DFT results

At the GGA-PBE level, Zn_{Al} (6-fold site) in sillimanite (Al2O5Si) in Pnma (1 in every 8 substituted) shows a net spin moment of the cell of 0.985 μB and a largest spin moment on one atom of 0.123 μB. According to RPBE+D3(BJ), the (110) HgTe surface in F-43m (d_slab = 14.1 Å) has an ionization potential of 4.56 eV. In experiments on HgTe (F-43m), the ionisation energy is 5.5 eV (photoelectric threshold). At the GGA-PBE level, V_{Fe}⁰ (next to 8 Fe) in Fe6NiPt in P4/mmm (calculated in a cell of 32 atoms) shows a mean outward shift of the defect site's first shell of neighbours of -0.085 Å and a largest shift of a host atom of 0.085 Å. According to DFT-LDA, a sheet of S6SnTaV in P312 (1-layer) has a theoretical band gap of 0.00 eV. At the DFT-LDA level, a (001) film of HfO2 (slab thickness of about 8 Å) shows an ionization potential of 5.34 eV. At the GGA-PBEsol level, the (11-20) wurtzite InN surface in P6_3mc (d_slab = 7.1 Å) shows an ionization potential of 5.44 eV. According to PET-OMAD-S (machine-learned potential), Pt3Se4Te2 in C2/m (remark: doubtful: it relaxed to a cell whose proportions differ from the given one's by over 8%) has a lowest optical phonon at the zone centre (negative if imaginary) of 58.30 cm⁻¹. At the DFT-LDA level, the (111) surface of fluorite-type CoSi2 in Fm-3m (9.2 Å film) (remark: doubtful: it includes the strain energy of another functional's geometry) shows a surface energy of 1.85 J/m2. At the SevenNet-0 (machine-learned potential) level, MoW in P2/m shows a formation energy of -0.02 eV/atom. According to SCAN, Sn substituting for Bi (next to 3 Ag, 1 Cu and 10 Li) in Li4AgCuBi2 in R3m (25% Sn) has a density of states within about 0.4 eV of the Fermi level of 0.120 states/eV per atom. At the LAK level, S2Se2TaW in P3m1 (remark: doubtful: the average over energy may be far from the value at the Fermi level itself, and can even change the other way) shows a density of states within about 0.4 eV of the Fermi level of 0.331 states/eV per atom. At the GLLB-SC level, a sheet of MoSe4W in C2/m (3 monolayers) shows a theoretical band gap of 1.51 eV. In experiments on Mo0.5W0.5Se2 (monolayer, P63/mmc), the optical gap is 1.57 eV (monolayer, 300 K, photoluminescence). At the EAM (force field) level, the (001) fcc Ni surface (d_slab = 19.3 Å) shows a surface energy of 1.87 J/m2. Measurements on Ni (Fm-3m) find a mean surface energy of 2.28 J/m² (solid-vapor surface). According to r2SCAN+D3(BJ), Se7Ta2TeW2 in P1 has a lattice constant a of 3.404 Å, a lattice constant b of 5.885 Å and a lattice constant c of 13.60 Å. At the PBE+D3(BJ) level, GaInSe2 in P-3m1 shows a volume of 26.9 Å³/atom. According to rev-vdW-DF2, the (001) epsilon-FeSi surface (d_slab = 4.4 Å) (remark: doubtful) has a work function of 4.88 eV. According to r²SCAN, the (110) surface of FeNiP4 in P2/m (5.0 Å film) (remark: doubtful) has a work function of 4.68 eV. According to HSE, a (11-20) film of AsPTa2 (~10 Å thick, outermost As replaced by Si) has a theoretical band gap of 0.00 eV. At the GGA-PBEsol level, O_{C} in CNTa4 in P-3m1 (1 in every 4 substituted) shows a density of states within about 0.4 eV of the Fermi level of 0.401 states/eV per atom. At the GGA-PBE level, Sb4SeTe5 in P1 shows a lattice constant a of 4.286 Å, a lattice constant b of 7.428 Å and a lattice constant c of 10.80 Å. At the GGA-PBE level, a substitutional vanadium impurity at the Ti site (site 2 of 2) in HfN4Ti2Zr in I-4m2 (1 in every 8 substituted) shows a lattice constant a of 4.432 Å, a lattice constant c of 8.832 Å, a mean distance from the doped site to its 6 nearest neighbours of 2.200 Å and a change in volume per atom of -0.232 %. According to PET-OMat-S (machine-learned potential), the (11-20) Li2Zn surface in R3m (d_slab = 5.7 Å) has a surface energy of 0.49 J/m2. At the rev-vdW-DF2 level, a sheet of In4TeSeS2 in Pm (1 layer) (remark: doubtful) shows an ionization potential of 5.99 eV. According to rev-vdW-DF2, In_{Zn} in Cu3Mg2Zn in R-3m (1 in every 4 substituted) (remark: doubtful: it includes the strain energy of another functional's geometry) has a substitution energy of 0.49 eV.